At the r²SCAN level, an In atom (bonded to 5 O and 1 H; to 6 O without the defect; 1.91 Å from the defect) at an O vacancy holding one H (charge +1; as H on metal; the missing O was bonded to 3 In; nearest metals In at 1.9 Å, In at 2.0 Å, In at 2.9 Å, In at 3.6 Å and In at 3.7 Å) in amorphous In2O3 (remark: not checked against measurements; a learned potential made the glass; without the cell's charged background, about 0.2 eV higher per unit of positive charge; with the core hole its sign may differ) shows an initial-state contribution to the In 1s binding energy shift from the average over In atoms in the defect-free film of 0.58 eV and an In 1s BE shift (initial state only, same atom, defective minus pristine) of 0.57 eV.
At the r2SCAN-D4//ωB97X-D3(BJ) level, electron-impact ion-pair formation from gas-phase GeCl(OH) giving Ge(OH)⁺ and Cl⁻ (remark: not checked against measurements) shows an E_th (thermochemical, 0 K) of 7.73 eV.
At the scalar-relativistic MP2 level, a neutral N atom interacting with a neutral Pt atom in vacuum (lowest electronic state found, relative to the separate atoms) (remark: not checked against measurements) shows an interaction energy at a separation of 0.2 Å of 8549.6 eV, an interaction energy at a separation of 0.25 Å of 5270.7 eV, an interaction energy at a separation of 0.3 Å of 3436.2 eV, an interaction energy at a separation of 0.35 Å of 2303.2 eV, an interaction energy at a separation of 0.4 Å of 1594.9 eV and an interaction energy at a separation of 0.45 Å of 1139.4 eV.
At the HSE06 level, amorphous InGaZnO4 (quenching rate = 270 K/ps) with one O atom replaced by Cl (at an O site originally bonded to Ga at 1.84 Å, Zn at 2.05 Å, In at 2.14 Å, Zn at 2.18 Å, Fermi level at the conduction band minimum, against ½Cl2 and ½O2) (remark: a learned potential made the glass; not checked against measurements; one site in one model) shows a defect formation energy, q = +1 of 2.64 eV and a defect formation energy, q = -1 of 3.53 eV.
According to vdW-DF2, O3 adsorbed on bare Cu(100) (coverage 0.99 per nm², reacted: split into O (on Cu) and O2 (on Cu), 1 O-O bond opened) (remark: the same calculation in r2SCAN+rVV10 missed its lab check; other products may be lower) has a reactive adsorption energy relative to the gas-phase molecule (negative = exothermic) of -4.78 eV.
According to HSE06-D3(BJ)//r2SCAN+rVV10, the reaction O-H* + MoO2Cl2 → O-MoO2Cl* + HCl at a full inhibitor layer of ethanol (bound by EtOH + OH* → C2H5O* + H2O; 5.4 per nm²), less one molecule per cell, on non-crystalline Al2O3 with 7.2 surface OH groups per square nanometer (1.11 nm² cell) (remark: not checked against measurements; one patch of a glass that a learned potential made; the slab has a lower form) has a ΔE_TS (vs. separated reactants) of -0.50 eV, an activation barrier relative to the adsorbed state of 0.44 eV, a final-state energy with products adsorbed, relative to reactants at infinite separation of -0.54 eV and a net reaction energy with reactants and products at infinite separation of -0.52 eV.
At the rev-vdW-DF2 level, Al(CH3)3F* → Al(CH3)3* + F* on the Al-terminated Al3Ti(110) surface shows a breaking Al-F bond distance at the TS of 2.42 Å, a ν‡ (magnitude of the imaginary frequency, fixed slab) of 197 cm-1, a net Bader charge on the adsorbate in the activated complex of -1.10 e and a ZPVE correction to the forward barrier height of 0.00 eV.
At the RPBE on rescaled r2SCAN geometries level, the Al–Al solute pair (both atoms on Ru lattice sites) in Ru in P6_3/mmc (96-site supercell, 3.77 Å apart, on lattice sites 3.79 Å apart, sharing 4 host neighbours) (remark: the same calculation in r2SCAN missed its lab check on indium's pairs in Cu and Ag; the interaction reaches far, so further shells and periodic images may matter) shows a binding energy of the complex (positive if association is favoured) of -0.008 eV.
At the rev-vdW-DF2//r2SCAN+rVV10 level, SiH(NMe2)3 adsorbed on bare Si(100), with buckled dimers (p(2×2)) (coverage 0.85 per nm², intact) (remark: the same calculation in r2SCAN+rVV10 missed its lab check; at best metastable, as a reacted form is lower in r2SCAN+rVV10) shows a binding energy to the surface (negative if bound) of -1.93 eV.
At the harmonic transition-state theory on RPBE//rev-vdW-DF2 level, the reaction SiI3N(CH3)2* → N(CH3)2* + SiI3* on Si-terminated TiSi(210) (axes b < c < a) (remark: only an estimate, as no saddle converged; further bonds break past the saddle) shows a log10 of the forward rate coefficient in s⁻¹ at 200 °C of 1.0, a log10 of the forward rate coefficient in s⁻¹ at 300 °C of 3.0, a log10 of the forward rate coefficient in s⁻¹ at 400 °C of 4.4 and a reactive sticking coefficient at 300 °C (log10) of -16.7.
At the r2SCAN+rVV10//rev-vdW-DF2 level, CHC on Co/Si-terminated CoSi(100) with 15.4 preadsorbed Si atoms per nm² (1.17 nm² cell) (remark: the same calculation in rev-vdW-DF2 missed its lab check on clean surfaces; the surface itself rearranges; the slab's lower magnetic state isn't used) shows a ΔE_form (ref. CH4(g) and H2(g)) of 2.96 eV and a change in adsorption energy relative to the clean surface (positive = weaker binding) of -0.55 eV.
According to RPBE//rev-vdW-DF2, hcp Co in P63/mmc (remark: only collinear orders in a small cell were searched) has a total magnetization per formula unit of 1.61 μB and a largest atomic magnetic moment of 1.61 μB. When it is measured, the ordered moment is 1.71 μB (powder, for Co).